First-principles data

As measured, Ti (P63/mmc) has a volume of 17.64 Å³/atom (diffraction). According to GFN1-xTB (tight binding), Ti [R-3m, rhombohedral] has a mean atomic volume of 18.3 Å3/atom.
At the r2SCAN level, ordered Ta0.25Nb0.75Pt2 [Immm, orthorhombic] shows a mean atomic volume of 16.2 Å3/atom.
At the MACE-MPA-0 (machine-learned potential) level, CuIn2Bi [R3m] (at 1.5 GPa) shows a mean atomic volume of 24.6 Å3/atom.
According to PBEsol, AlC3Ti5V [R3m, rhombohedral] (-0.5% uniaxial deformation along [0001]) has a mean atomic volume of 12.6 Å3/atom.